Computed values

DFT-PBEsol run on Al₂PdCo₂IrMn₂ in Pmmm, #47 finished: mass per unit volume = 9.552 g/cm^3, mean nearest-neighbor separation = 2.531 angstrom
DFT (r2SCAN) run on ThSi2-type yttrium disilicide in I4₁/amd, #141 finished: mass per unit volume = 4.186 g/cm^3, mean nearest-neighbor separation = 2.582 angstrom, a-axis length = 3.977 angstrom, cell parameter along the c axis = 14.55 angstrom, Y-site bond length averaged over the 12 nearest neighbours = 3.087 angstrom; vs observed: density 4.39 g/cm³ (tetragonal, theoretical density), a = 4.04, c = 13.42 Å (alpha-ThSi2 type)
DFT (r2SCAN) run on CrTi₂NbN₄ (chromium titanium niobium nitride) in R3m, #160 finished: mass per unit volume = 6.347 g/cm^3, mean nearest-neighbor separation = 2.109 angstrom, a-axis length = 3.012 angstrom, cell parameter along the c axis = 29.63 angstrom, Ti-site bond length averaged over the 6 nearest neighbours = 2.120 angstrom
DFT (r2SCAN) run on Mn4C in Pm-3m finished: mass per unit volume = 6.306 g/cm^3, mean nearest-neighbor separation = 2.132 angstrom, a-axis length = 3.937 angstrom, C-site bond length averaged over the 6 nearest neighbours = 1.969 angstrom; vs observed: a = 3.873 Å (X-ray powder diffraction)
hybrid DFT (HSE06) run on Sc₃LaAs₄Se₄ in Pm, #6 finished: mass per unit volume = 5.844 g/cm^3, mean nearest-neighbor separation = 2.715 angstrom, a-axis length = 7.072 angstrom, lattice constant b = 3.776 angstrom, cell parameter along the c axis = 9.464 angstrom, angle β between the conventional lattice vectors a and c = 90.47 degrees
DFT-PBEsol run on intermetallic Ni₂Fe in P2/m, #10 finished: mass per unit volume = 8.991 g/cm^3, mean nearest-neighbor separation = 2.443 angstrom, a-axis length = 4.292 angstrom, lattice constant b = 2.467 angstrom, cell parameter along the c axis = 6.045 angstrom, angle β between the conventional lattice vectors a and c = 90.63 degrees; vs observed: Ni2Fe (awaruite, Pm-3m): density 8.1 g/cm³ (natural mineral, specific gravity, minor Co, S and SiO2)
DFT-PBEsol run on Co₂CrGe Heusler alloy, (110) biaxial strain, ε = -4.5% finished: mass per unit volume = 9.417 g/cm^3, mean nearest-neighbor separation = 2.339 angstrom, minimum first-shell distance around Co = 2.337 angstrom, longest Co–neighbour distance in the first coordination sphere = 2.475 angstrom, strain perpendicular to the (110) plane = 3.534 %
DFT (r2SCAN) run on intermetallic TaCu in P4/nmm, #129 finished: mass per unit volume = 13.63 g/cm^3, mean nearest-neighbor separation = 2.618 angstrom, a-axis length = 2.797 angstrom, cell parameter along the c axis = 7.616 angstrom, Cu-site bond length averaged over the 12 nearest neighbours = 2.678 angstrom
DFT (r2SCAN) run on As₂O₂Se in I4/mmm, #139 finished: mass per unit volume = 6.081 g/cm^3, mean nearest-neighbor separation = 2.290 angstrom, a-axis length = 3.572 angstrom, cell parameter along the c axis = 11.16 angstrom, As-site bond length averaged over the 4 nearest neighbours = 2.104 angstrom
DFT (r2SCAN) run on In₄GaYN₆ (indium gallium yttrium nitride) in P3, #143 finished: mass per unit volume = 6.390 g/cm^3, mean nearest-neighbor separation = 2.088 angstrom, a-axis length = 6.137 angstrom, cell parameter along the c axis = 5.592 angstrom, Y-site bond length averaged over the 4 nearest neighbours = 2.274 angstrom
hybrid DFT (HSE06) run on lanthanum(III) phosphate (LaPO₄) in I4₁/a, #88 finished: mass per unit volume = 5.268 g/cm^3, mean nearest-neighbor separation = 1.703 angstrom, a-axis length = 4.984 angstrom, cell parameter along the c axis = 11.87 angstrom, P-site bond length averaged over the 4 nearest neighbours = 1.539 angstrom; vs observed: LaPO4 (monazite, P21/c): density 5.08 g/cm³ (calculated from cell)
DFT-PBEsol run on UGe₃ (uranium germanide) in Pm-3m, #221 finished: mass per unit volume = 10.65 g/cm^3, mean nearest-neighbor separation = 2.929 angstrom, a-axis length = 4.142 angstrom, Ge-site bond length averaged over the 12 nearest neighbours = 2.929 angstrom; vs observed: density 10.245 g/cm³ (Cu3Au type, X-ray), a = 4.206 Å
DFT (r2SCAN) run on intermetallic CuPt₂AgAl₄ in Cmmm, #65 finished: mass per unit volume = 9.615 g/cm^3, mean nearest-neighbor separation = 2.623 angstrom, a-axis length = 6.616 angstrom, lattice constant b = 11.82 angstrom, cell parameter along the c axis = 2.958 angstrom, Ag-site bond length averaged over the 8 nearest neighbours = 2.769 angstrom
DFT-PBEsol run on alpha-pentatantalum trisilicide (remark: doubtful) finished: mass per unit volume = 13.17 g/cm^3, cell parameter along the c axis = 5.066 angstrom; vs observed: density 13.06 g/cm³ (given as specific gravity), a = 9.88, c = 5.06 Å (β, W5Si3 type)
DFT (r2SCAN) run on FrK2Cu3Sb2 in R-3m finished: mass per unit volume = 4.997 g/cm^3, mean nearest-neighbor separation = 2.962 angstrom, a-axis length = 6.169 angstrom, cell parameter along the c axis = 22.24 angstrom, Cu-site bond length averaged over the 2 nearest neighbours = 2.512 angstrom
DFT (r2SCAN) run on CaTl2Bi2 in P63/mmc finished: mass per unit volume = 7.879 g/cm^3, mean nearest-neighbor separation = 3.069 angstrom, a-axis length = 4.742 angstrom, cell parameter along the c axis = 18.76 angstrom, Tl-site bond length averaged over the 4 nearest neighbours = 3.036 angstrom
r2SCAN+rVV10 run on ordered NbS₀.₅Se₀.₅Te in P3m1, #156 finished: mass per unit volume = 6.380 g/cm^3, mean nearest-neighbor separation = 2.663 angstrom, a-axis length = 3.524 angstrom, cell parameter along the c axis = 13.36 angstrom, Nb-site bond length averaged over the 6 nearest neighbours = 2.675 angstrom
DFT (r2SCAN) run on SrLuFe2O5 in P4/mmm finished: mass per unit volume = 6.971 g/cm^3, mean nearest-neighbor separation = 2.086 angstrom, a-axis length = 3.859 angstrom, cell parameter along the c axis = 7.267 angstrom, Lu-site bond length averaged over the 8 nearest neighbours = 2.375 angstrom
DFT (r2SCAN) run on Ba₃ZrSn₂O₉ (barium zirconium tin oxide) in P4/mmm, #123, at p = 3 GPa finished: mass per unit volume = 6.925 g/cm^3, mean nearest-neighbor separation = 2.229 angstrom, Sn-site bond length averaged over the 6 nearest neighbours = 2.062 angstrom
DFT-PBEsol run on intermetallic Mn₂AlAu in P4/mmm, #123 finished: mass per unit volume = 9.980 g/cm^3, mean nearest-neighbor separation = 2.675 angstrom, a-axis length = 3.782 angstrom, cell parameter along the c axis = 3.883 angstrom, Au-site bond length averaged over the 8 nearest neighbours = 2.692 angstrom
DFT-PBEsol run on intermetallic Ru₃CuCo₃ in R3m, #160 finished: mass per unit volume = 10.80 g/cm^3, mean nearest-neighbor separation = 2.506 angstrom, a-axis length = 2.579 angstrom, cell parameter along the c axis = 43.51 angstrom, Cu-site bond length averaged over the 12 nearest neighbours = 2.612 angstrom
DFT (r2SCAN) run on Ba2Al2P2O in I4/mmm finished: mass per unit volume = 3.996 g/cm^3, mean nearest-neighbor separation = 2.489 angstrom, a-axis length = 3.987 angstrom, cell parameter along the c axis = 21.26 angstrom, Al-site bond length averaged over the 2 nearest neighbours = 1.993 angstrom
rVV10 run on thiocarbamide (CH₄N₂S) in P2₁2₁2, #18 finished: mass per unit volume = 1.482 g/cm^3, mean nearest-neighbor separation = 1.151 angstrom, a-axis length = 3.990 angstrom, lattice constant b = 7.784 angstrom, cell parameter along the c axis = 5.491 angstrom, mean radius of the first coordination shell around the sulfur site = 1.716 angstrom
DFT (r2SCAN) run on Ti₂CoRuGe₂ (titanium cobalt ruthenium germanide) in Pmc2₁, #26 finished: mass per unit volume = 7.708 g/cm^3, mean nearest-neighbor separation = 2.472 angstrom, a-axis length = 3.903 angstrom, lattice constant b = 7.134 angstrom, cell parameter along the c axis = 6.205 angstrom, Ru-site bond length averaged over the 12 nearest neighbours = 2.717 angstrom
DFT (r2SCAN) run on Ca2MgAg4Al3 in P-4m2 finished: mass per unit volume = 4.798 g/cm^3, mean nearest-neighbor separation = 2.749 angstrom, a-axis length = 4.408 angstrom, cell parameter along the c axis = 10.99 angstrom, mean radius of the first coordination shell around the aluminum site = 2.624 angstrom
DFT-PBEsol run on intermetallic Fe₂Pt₃Co₂ in C2/m, #12 finished: mass per unit volume = 15.00 g/cm^3, mean nearest-neighbor separation = 2.568 angstrom, a-axis length = 8.754 angstrom, lattice constant b = 2.664 angstrom, cell parameter along the c axis = 7.757 angstrom, angle β between the conventional lattice vectors a and c = 94.30 degrees
DFT (r2SCAN) run on ZrAgGe (zirconium silver germanide) in P4/nmm, #129 finished: mass per unit volume = 8.163 g/cm^3, mean nearest-neighbor separation = 2.739 angstrom, a-axis length = 3.903 angstrom, cell parameter along the c axis = 7.255 angstrom, Ag-site bond length averaged over the 12 nearest neighbours = 2.916 angstrom
DFT (r2SCAN) run on Co₂MoTi₃Si₂Ge in Ima2, #46 finished: mass per unit volume = 6.548 g/cm^3, mean nearest-neighbor separation = 2.416 angstrom, a-axis length = 6.902 angstrom, lattice constant b = 10.86 angstrom, cell parameter along the c axis = 6.580 angstrom
DFT-PBEsol run on nickel (Ni) finished: mass per unit volume = 9.393 g/cm^3, mean nearest-neighbor separation = 2.448 angstrom, a-axis length = 3.462 angstrom, Ni-site bond length averaged over the 12 nearest neighbours = 2.448 angstrom; vs observed: density 8880 kg/m³, or 8.88 g/cm³ (fcc), a = 3.52 Å
DFT (r2SCAN) run on intermetallic Sc₃Li₄ in I4/mmm, #139 finished: mass per unit volume = 1.796 g/cm^3, mean nearest-neighbor separation = 2.957 angstrom, a-axis length = 3.467 angstrom, cell parameter along the c axis = 25.02 angstrom, mean radius of the first coordination shell around the lithium site = 3.126 angstrom
DFT-PBEsol run on intermetallic Sc₅MnPd₄ in P4/mmm, #123, opposite spins on successive (110) layers finished: mass per unit volume = 6.910 g/cm^3, mean nearest-neighbor separation = 2.780 angstrom
DFT (r2SCAN) run on CdBiP (cadmium bismuth phosphide) in C2, #5 finished: mass per unit volume = 6.942 g/cm^3, mean nearest-neighbor separation = 2.505 angstrom, a-axis length = 4.824 angstrom, lattice constant b = 11.76 angstrom, cell parameter along the c axis = 6.360 angstrom, angle β between the conventional lattice vectors a and c = 110.9 degrees